DFT results

Formula; Space group; System; Functional; Remark; Result; observed
RbLiCl2; P4/nmm; +2.4% uniaxial strain along [001], other dimensions held; r²SCAN; -; low-frequency dielectric constant 7.3; -
chalcopyrite AlAgSe2; -; +1% uniaxial strain along [100]; PBEsol; -; average volume per atom 24.1 Å^3/atom; unstrained AlAgSe2 (I-42d): volume 23.83 Å³/atom (diffraction)
cubic In8Au3Ni; Pm-3m, cubic; -; vdW-DF-cx; -; density of states within about 0.4 eV of the Fermi energy 0.369 states/eV per atom; -
hexagonal In2Pt3Sr; P6/mmm, hexagonal; -; PET-MAD-S 1.6 (machine-learned potential); -; average volume per atom 21.0 Å^3/atom; -
beta-ZrSi; Cmcm; -1.2% uniaxial strain along [010]; PBEsol; without LO-TO splitting; ω_max(Γ) 409 cm^-1; -
cubic NbGaBa2O6; Fm-3m, cubic; -1.5% biaxial strain in the (111) plane; r2SCAN+D3(BJ)-ATM; -; "strain energy per atom 7.055 meV/atom; mean in-plane stress σ∥ (positive = tensile) -5.915 GPa"; -
monoclinic Mg2C3; C2/m, monoclinic; -; HSE06; -; formation energy 0.17 eV/atom; Mg2C3 (Pnnm): formation enthalpy 79.5 kJ/mol (298 K)
orthorhombic MgAgEu2; Amm2, orthorhombic; -; SevenNet-l3i5 (machine-learned potential); doubtful: it relaxed to a cell whose proportions differ from the given one's by over 8%; K0 27 GPa; -
tetragonal La2PSe; P4/mmm, tetragonal; -; r²SCAN; -; average volume per atom 28.1 Å^3/atom; -
hcp Cd; P63/mmc, hexagonal; at 1.5 GPa; PBEsol; -; average volume per atom 20.6 Å^3/atom; Cd (P63/mmc) at ambient pressure: volume 21.59 Å³/atom (diffraction)
wurtzite BeO; P63mc, hexagonal; -2.25% uniaxial strain along [0001], other dimensions held; HSE06; -; computed lowest direct bandgap 9.700 eV; unstrained BeO (P63mc): band gap 10.6 eV
triclinic SnMg2GeAs3P; P1, triclinic; -; r²SCAN; -; low-frequency dielectric constant 11.8; -
hexagonal CuNiSr2Sb2; P-6m2, hexagonal; -; HSE06; -; K0 55 GPa; -
NaAlSe2; C2/c; +1.6% biaxial strain in the (001) plane, other dimensions held; HSE06; -; "average nearest-neighbor distance 2.539 angstrom; minimum distance from Al to its nearest neighbors 2.402 angstrom; maximum distance from Al to its first-shell neighbors 2.405 angstrom"; -
hexagonal Zn2Pt3Sr; P6/mmm, hexagonal; -; SevenNet-0 (machine-learned potential); -; formation energy -0.75 eV/atom; -
monoclinic PbAg2O2; C2/c, monoclinic; +2.4% biaxial strain in the (010) plane, other dimensions held; PBEsol; -; computed lowest direct bandgap 1.490 eV; -
trigonal GaPSiTe; P3m1, trigonal; -; HSEsol; -; computed bandgap 0.69 eV; -
orthorhombic YBO2S; Cmc21, orthorhombic; -; HSE06; -; "crystal density 2.947 g/cc; average nearest-neighbor distance 1.799 angstrom; lattice parameter a 5.354 angstrom; lattice constant b 16.63 angstrom; c lattice constant 4.146 angstrom; mean nearest-neighbour (NN) distance of sulfur for a coordination number of 5 2.840 angstrom"; -
C6N4; P21/c; at 1.5 GPa; rVV10; -; computed bandgap 1.83 eV; -
Mg5Se2Te3; R3m; -; MACE-MPA-0+D3(BJ) (machine-learned potential); -; lowest q = 0 optical phonon frequency ν_opt (minus sign if imaginary) 25.33 cm^-1; -
hexagonal AlPd2Y; P63/mmc, hexagonal; -; optB86b-vdW; -; average volume per atom 18.6 Å^3/atom; -
orthorhombic BiBaSe3; Imma, orthorhombic; -; r²SCAN; -; average volume per atom 32.1 Å^3/atom; BiBaSe3 (P212121): volume 30.14 Å³/atom (diffraction)
rhombohedral Zn2In; R-3m, rhombohedral; -; MACE-MPA-0 (machine-learned potential); -; lowest q = 0 optical phonon frequency ν_opt (minus sign if imaginary) 93.10 cm^-1; -
orthorhombic Zn3CdS4; Amm2, orthorhombic; +1.6% biaxial strain in the (001) plane; PBEsol; -; "lowest q = 0 optical phonon frequency ν_opt (minus sign if imaginary) 52.53 cm^-1; mean electronic dielectric constant ε∞ 6.214; zero-frequency electronic refractive index (directional average) 2.493"; -
Fe3NiCo2; Cmmm; -; HSE06; doubtful: the cell isn't fully relaxed; average volume per atom 11.9 Å^3/atom; -
trigonal KRbSeS; P3m1, trigonal; -; PBEsol; -; K0 17 GPa; -
orthorhombic TiSi2C3; Imm2, orthorhombic; -; SevenNet-0 (machine-learned potential); without LO-TO splitting; ω_max(Γ) 751 cm^-1; -
orthorhombic Al2PtIr; Cmme, orthorhombic; -; BEEF-vdW; -; formation energy -0.84 eV/atom; -
SnGeO4; Cmmm; +3% biaxial strain in the (001) plane, other dimensions held; AM05; -; "strain energy per atom 20.94 meV/atom; mean in-plane stress σ∥ (positive = tensile) 9.121 GPa"; -
hexagonal Cu2Eu2SiGe; P-6m2, hexagonal; on the lattice of Ca2Cu2SiGe; PBEsol; -; "average nearest-neighbor distance 2.611 angstrom; mean Eu-site bond distance (CN = 12) 3.111 angstrom"; -
Au2As; Fm-3m; -; PBEsol; -; "density of states within about 0.2 eV of the Fermi energy 0.285 states/eV per atom; mean Fermi velocity ⟨vF⟩ 8.396 10⁵ m/s"; -
monoclinic In2Sc2LaN5; C2/m, monoclinic; -; r²SCAN; -; Debye temperature ΘD from the average sound velocity 482.9 K; -